Calculated properties

Crystal, Space group, System, Method, Mean atomic volume [A^3/atom], observed
Mo2Cr2N5, "I4/mmm, no. 139", -, r²SCANh, 10.0, -
BaZnGe, Pnma, -, DFT-r2SCAN, 25.1, BaZnGe (P63/mmc): volume = 27.68 Å³/atom (diffraction)
Co2ZnNa2O5, "P21/m, no. 11", -, DFT-r2SCAN, 9.4, -
V2LiF6, "P42/mnm, no. 136", -, DFT-r2SCAN, 11.2, -
PtSeI, P21/m, -, r²SCAN+D4, 28.9, -
YPd2Ga, Pnma, -, DFT-PBE, 18.6, -
TiCa2O4, "P21, no. 4", -, DFT-r2SCAN, 15.7, -
RuNb, "P4/mmm, no. 123", -, DFT-r2SCAN, 15.8, volume = 15.21 Å³/atom (diffraction)
ThTl6I10, "P-1, no. 2", -, r²SCAN+rVV10, 41.5, -
In2Au, "P-3m1, no. 164", -, DFT-PBE, 27.6, In2Au (Fm-3m): volume = 22.91 Å³/atom (diffraction)
Nb2LaNaO7, "I-4m2, no. 119", -, DFT-r2SCAN, 14.7, -
ZnTe, "P6422, no. 181", -, HSEsol, 25.2, ZnTe (F-43m): volume = 28.22 Å³/atom (diffraction)
CsTaB2O6, Cc, -, r²SCAN+rVV10, 14.2, CsTaB2O6 (Pmn21): volume = 14.41 Å³/atom (diffraction)
FeRbAs, "P4/nmm, no. 129", -, r²SCAN+rVV10, 24.2, -
Ag2KSbS4, "I-42m, no. 121", -, HSEsol, 24.8, volume = 25.01 Å³/atom (diffraction)
MnTaO4, P-1, -, r²SCAN+U+rVV10, 10.9, -
CrAgS2, "Fd-3m, no. 227", -, DFT-r2SCAN, 17.3, CrAgS2 (R3m): volume = 18.11 Å³/atom (diffraction)
InMg2NaTe4, "Pc, no. 7", -, r²SCAN+rVV10, 35.5, -
CuBr3, "P-1, no. 2", -, rev-vdW-DF2, 26.2, -
Mo2TiC3, "P-3m1, no. 164", -, DFT-r2SCAN, 10.2, -
Bi5Sr2O8Cl3, "P4/mmm, no. 123", -, r²SCAN+rVV10, 18.4, -
Cu2CsCl3, "Cmcm, no. 63", -, r²SCAN+rVV10, 24.7, volume = 26.35 Å³/atom (diffraction)
ordered Ba0.5Ca0.5Ga2O4, "Imm2, no. 44", -, DFT-PBE, 14.4, "volume = 14.01 Å³/atom (293 K, diffraction)"
CdPbF6, "R-3, no. 148", -, r²SCAN+rVV10, 11.8, -
Li7Si2B, "R-3m, no. 166", -, DFT-PBE, 12.8, -
TiScO3, "R-3, no. 148", spin polarization neglected, DFT-r2SCAN, 11.0, -
CuMnF4, Pc, -, r²SCAN+U, 11.6, -
BeGdB, "P63/mmc, no. 194", -, DFT-r2SCAN, 14.6, -
SnHgTl2Te4, "I-42m, no. 121", -, DFT-r2SCAN, 33.9, "volume = 31.54 Å³/atom (175 K, diffraction)"
LaSnSbO6, P312, -, DFT-r2SCAN, 14.3, -
CoY6Te2, "Amm2, no. 38", spin polarization neglected, DFT-r2SCAN, 26.7, -
FeTlCl4, "R3, no. 146", -, r²SCAN+U+rVV10, 25.0, -